First-principles data

When tetragonal NbVO4 in P-421m, no. 113 (-1.6% (110) biaxial strain) is calculated with PBEsol, the V/N is 10.5 Å³/atom.
We ran SevenNet-l3i5 (machine-learned potential) on trigonal AlGaNP in P3m1, no. 156 and found that its V/N is 15.8 Å³/atom.
When TiO2(B) in C2/m, no. 12 (-0.75% (100) biaxial strain) is calculated with MACE-MPA-0 (machine-learned potential), the V/N is 12.2 Å³/atom. In experiments on unstrained TiO2 (P42/mnm), the volume is 10.39 Å³/atom (diffraction).
When rhombohedral KSe3Cl in R3m, no. 160 is calculated with LDA, the V/N is 28.8 Å³/atom.
When monoclinic W5Nb2 in C2/m, no. 12 (-1% (010) biaxial strain) is calculated with PBE, the V/N is 16.5 Å³/atom.
When tetragonal SnNaHBr2 in P4/mmm, no. 123 is calculated with PBE, the V/N is 28.3 Å³/atom.
When tetragonal SnZrSr2O6 in P4/mmm, no. 123 (at p = 9 GPa) is calculated with PBE, the V/N is 13.5 Å³/atom.
We ran PBE+U on RbMnBO3 in P213 and found that its V/N is 15.8 Å³/atom.
When cubic BiRbK2Cl6 in Fm-3m, no. 225 is calculated with PBEsol, the V/N is 37.2 Å³/atom.
We ran PET-OMat-S (machine-learned potential) on cubic AlLaO3 (-0.5% (001) biaxial strain) and found that its V/N is 11.0 Å³/atom. When unstrained AlLaO3 (Pm-3m) is measured, the volume is 11.11 Å³/atom (diffraction).
We ran PBEsol on orthorhombic NbTiSiGe in Pmmm, no. 47 (+3% uniaxial strain parallel to [001]) and found that its V/N is 15.6 Å³/atom.
When 1T-TiTe2 in P-3m1, no. 164 (-0.8% (0001) biaxial strain) is calculated with r²SCAN+rVV10, the V/N is 27.2 Å³/atom. Experimentally, unstrained TiTe2 (P-3m1) has a volume of 26.76 Å³/atom (diffraction).
When cubic ReCrCa2O6 in Fm-3m, no. 225 is calculated with MACE-MPA-0 (machine-learned potential), the V/N is 12.0 Å³/atom.
We ran PET-OMAD-S+D3(BJ) (machine-learned potential) on monoclinic In6Te2Se3S in Cm, no. 8 and found that its V/N is 28.9 Å³/atom.
When rhombohedral Cd7S5Se2 in R3m, no. 160 (+2% uniaxial strain parallel to [1-100]) is calculated with Stillinger-Weber (force field), the V/N is 25.9 Å³/atom.
We ran LDA on tetragonal Sn2Cs2Cl3Br3 in P-4m2, no. 115 (+3.6% uniaxial strain parallel to [100]) and found that its V/N is 35.5 Å³/atom.
When rhombohedral VHf in R-3m, no. 166 is calculated with PBEsol, the V/N is 17.5 Å³/atom.
When NiAgSn8 in C222 is calculated with PBEsol, the V/N is 23.6 Å³/atom.
When wurtzite GaSb in P63mc (-2% biaxial strain in the (10-10) plane) is calculated with PBEsol, the V/N is 27.7 Å³/atom.
When monoclinic Al2GaInO6 in Cm, no. 8 is calculated with MACE-MPA-0 (machine-learned potential), the V/N is 11.1 Å³/atom.
We ran PBEsol on orthorhombic TiCdH3F3 in Pmmm, no. 47 and found that its V/N is 15.0 Å³/atom.
When rhombohedral Ti8C5 in R-3m, no. 166 (-0.5% (11-20) biaxial strain) is calculated with r²SCAN+D3(BJ)-ATM, the V/N is 12.1 Å³/atom.
We ran PBE on Co3RuGeSi3 in R3 and found that its V/N is 11.9 Å³/atom.
We ran PET-OMAD-S (machine-learned potential) on LiCaAlF6 in P-31c (+2% biaxial strain in the (0001) plane) and found that its V/N is 11.9 Å³/atom. In experiments on unstrained LiCaAlF6 (P-31c), the volume is 11.63 Å³/atom (diffraction).
We ran MACE-MPA-0 (machine-learned potential) on C14 Laves phase Fe2Ti (+2% (11-20) biaxial strain) and found that its V/N is 13.2 Å³/atom. As measured, unstrained Fe2Ti (P63/mmc) has a volume of 12.89 Å³/atom (diffraction).
When hexagonal PbGe in P63mc, no. 186 (+1.5% (11-20) biaxial strain) is calculated with rVV10, the V/N is 35.2 Å³/atom.
When TaGe2 in I4/mmm (+2% uniaxial strain along [100]) is calculated with PBEsol, the V/N is 16.0 Å³/atom. Experimentally, unstrained TaGe2 (P6222) has a volume of 15.79 Å³/atom (diffraction).
When SnSiC2 in P3m1 is calculated with PBE, the V/N is 13.4 Å³/atom.
We ran MACE-MPA-0 (machine-learned potential) on trigonal W2Nb in P-3m1, no. 164 and found that its V/N is 17.1 Å³/atom.
We ran SevenNet-0 (machine-learned potential) on InGa2N3 in R3 (-2.4% biaxial strain in the (0001) plane) and found that its V/N is 12.7 Å³/atom.
When tetragonal Hf2N in P42/mnm, no. 136 (-1% (001) biaxial strain) is calculated with PET-OMat-S (machine-learned potential), the V/N is 15.3 Å³/atom.
We ran PBE on orthorhombic NiCoFe14 in Cmmm, no. 65 (-0.5% (001) biaxial strain) and found that its V/N is 11.5 Å³/atom.